{"compound": "Be2Ni", "space_group": "Pnma", "method": "r2SCAN", "volume per atom [Å³ per atom]": 8}
{"compound": "Ru4GdKGe4", "space_group": "P4/mmm", "method": "PBE", "volume per atom [Å³ per atom]": 20}
{"compound": "Cr3N2", "space_group": "I4/mmm", "system": "no spin", "method": "PBE", "volume per atom [Å³ per atom]": 9}
{"compound": "ScY2P3", "space_group": "P-3m1", "method": "PBE", "volume per atom [Å³ per atom]": 21}
{"compound": "TlCr3O8", "space_group": "C2/m", "method": "r²SCAN+U", "volume per atom [Å³ per atom]": 15}
{"compound": "NiSc3Si3", "space_group": "Imm2", "method": "PBE", "volume per atom [Å³ per atom]": 17}
{"compound": "HgNaF6", "space_group": "I-4", "method": "r2SCAN", "volume per atom [Å³ per atom]": 15}
{"compound": "MnK2As", "space_group": "P4/nmm", "method": "r2SCAN", "volume per atom [Å³ per atom]": 39}
{"compound": "Ti3Sb", "space_group": "Cmcm", "method": "PBE", "volume per atom [Å³ per atom]": 18, "experiment": "Ti3Sb (Pm-3n): volume = 17.76 Å³/atom (diffraction)"}
{"compound": "Ti3Ac2O9", "space_group": "P4/mmm", "method": "r2SCAN", "volume per atom [Å³ per atom]": 13}
{"compound": "MgCdPN3", "space_group": "Cc", "method": "HSEsol", "volume per atom [Å³ per atom]": 11}
{"compound": "SrAlBO4", "space_group": "I-4", "method": "r2SCAN", "volume per atom [Å³ per atom]": 13}
{"compound": "Ni7O8", "space_group": "Pmmm", "method": "r²SCAN+U", "volume per atom [Å³ per atom]": 9}
{"compound": "TiNiH3", "space_group": "Cmcm", "method": "r2SCAN", "volume per atom [Å³ per atom]": 7}
{"compound": "TaTi2GaO8", "space_group": "Pmmm", "method": "r2SCAN", "volume per atom [Å³ per atom]": 11}
{"compound": "EuBaCs2I6", "space_group": "P21/c", "method": "PBE", "volume per atom [Å³ per atom]": 54}